Computed values

Calculations on BiSe$_2$ (bismuth diselenide) (C2/m) with r2SCAN+rVV10 yield a bulk modulus of 32 GPa.

With DFT-r2SCAN, we obtain for SrGa$_2$Se$_4$ (strontium selenogallate) (Cccm) a net moment of 0.0 μB per atom.

Calculations on GaAl(PO4)2 (P3121) with DFT-r2SCAN yield a bulk modulus of 38 GPa. In experiments on Al0.5Ga0.5PO4 (alloy, C2221), the bulk modulus is 19 GPa (synchrotron X-ray diffraction in a diamond anvil cell).

With r2SCAN+DMFT at 600 K with a fixed double counting, paramagnetic, we obtain for Mn$_2$FeIrP$_2$ (Pmc2$_1$) a paramagnet's gap by DMFT of 0.0 eV, a largest instantaneous local moment along one axis by DMFT of 3.36 μB and a lasting local moment by DMFT of 3.10 μB.

Calculations on BaPbO$_2$ (C2/c) with DFT-r2SCAN yield an energy of formation of -2.0 eV per atom.

Calculations on PtGeSe (Pca21) with DFT-r2SCAN yield a density of 10.33 g/cm³, an energy above competing phases of -187 meV/atom and a cohesive energy of 4.64 eV/atom. Experimentally, it has a density of 10.57 g/cm³ (X-ray density).

With r2SCAN+U, we obtain for olivine ferric orthophosphate (Pnma) a density of 3.64 g/cm³ and an energy above competing phases of -22 meV/atom. Experimentally, it has a density of 3.672 g/cm³ (heterosite, calculated from X-ray cell).

Calculations on Ti$_4$CN$_3$ (R-3m) with DFT-r2SCAN yield a volume of 10 Å³ per atom.

Calculations on YGe3 (Cmcm) with DFT-PBEsol yield a density of 6.36 g/cm³, an energy above competing phases of -2 meV/atom and a states at Fermi level of 0.30 per eV per atom.

With DFT-r2SCAN, we obtain for MnNi$_5$(001) surface (Cmmm) a surface energy of 2.5 J/m².

With r2SCAN+U, we obtain for KGe$_2$V$_3$O$_9$ (P6$_3$/mmc) a calculated least direct gap of 1.44 eV.

With r2SCAN+rVV10, we obtain for Cd$_2$ZnTe$_2$Se (Cmc2$_1$) a net moment of 0.0 μB per atom.

Calculations on CoAl$_2$ (Fd-3m) with DFT-r2SCAN yield a shear modulus of 83 GPa and a Young's modulus of 209 GPa.

With G0W0 with the Bethe-Salpeter equation (from r2SCAN), we obtain for Hf3SiO8 (I-42m) (remark: estimated for the indirect exciton, with the direct one at 6.22 eV) a calculated optical gap by G0W0 and the Bethe-Salpeter equation of 5.98 eV.

Calculations on Ca$_3$MgTe$_4$ (Cmmm) with DFT-r2SCAN yield a volume of 31 Å³ per atom.

Calculations on Na$_2$MgH$_4$ (I4/mmm) with r2SCAN+rVV10 yield a volume of 12 Å³ per atom.

With DFT-r2SCAN, we obtain for LaAsTe$_3$ (Pna2$_1$) a net moment of 0.0 μB per atom.

With diffusion Monte Carlo on cohesion (with LDA's fixed nodes), we obtain for AsSe$_2$ (C2) a cohesive energy by diffusion Monte Carlo of 2.693 eV per atom.

With DFT-r2SCAN, we obtain for Na$_2$W$_2$O$_7$ (disodium ditungstate) (Cmc2$_1$) a net moment of 0.0 μB per atom.

Calculations on the (001) surface of Au7CdAl2 (I4/mmm) with DFT-r2SCAN yield a work function of 4.2 eV.

With r2SCAN+rVV10, we obtain for B3 beryllium telluride a net moment of 0.0 μB per atom.

With DFT-r2SCAN, we obtain for KBePO4 (Pna21) an energy of formation of -2.7 eV per atom.

With DFT-r2SCAN, we obtain for Y$_4$Cd$_3$In(0001) surface (R-3m) a surface energy of 1.1 J/m².

Calculations on ZrNb$_2$C$_2$ (C2/c) with r2SCAN+Gutzwiller yield a mass enhancement by the Gutzwiller approximation of 1.02, an electronic heat capacity coefficient γ by the Gutzwiller approximation, per formula unit of 5.6 mJ/(mol K²) and a root-mean-square local moment along one axis by the Gutzwiller approximation, on the most magnetic site of 1.657 μB.

Calculations on Li$_4$MgGe (P6/mmm) with the RPA on the bulk modulus (on r2SCAN's orbitals) yield a bulk modulus by the RPA of 33.8 GPa.

With DFT-r2SCAN, we obtain for KLiCdO$_2$ (C2/m) a shear modulus of 15 GPa and a Young's modulus of 42 GPa.

With r2SCAN+rVV10, we obtain for the (20-1) surface of Cu2Ga2Te3S (C2) a surface energy of 0.6 J/m².

With DFT-r2SCAN, we obtain for Fe$_2$Cd (Fd-3m) a density of 8.40 g/cm³, an energy above competing phases of 249 meV/atom, a cohesive energy of 3.22 eV/atom and a states at Fermi level of 0.71 per eV per atom.

Calculations on Al$_2$CS (P-3m1) with DFT-HSE06 yield a calculated least direct gap of 4.07 eV.

Calculations on BaSrMo$_2$O$_6$ (Fm-3m) with DFT-r2SCAN yield a shear modulus of 93 GPa and a Young's modulus of 239 GPa.

With DFT-r2SCAN, we obtain for NiAs-type titanium monoantimonide an energy of formation of -0.6 eV per atom. When it is measured, the formation enthalpy is -126.6 kJ/mol, or -0.6561 eV/atom (powder, 298 K, high-temperature direct synthesis calorimetry).

With r2SCAN+DMFT at 600 K with a fixed double counting, paramagnetic, we obtain for ZrFe$_6$Sn$_6$ (P6/mmm) a paramagnet's gap by DMFT of 0.0 eV, a largest instantaneous local moment along one axis by DMFT of 2.25 μB and a lasting local moment by DMFT of 1.66 μB.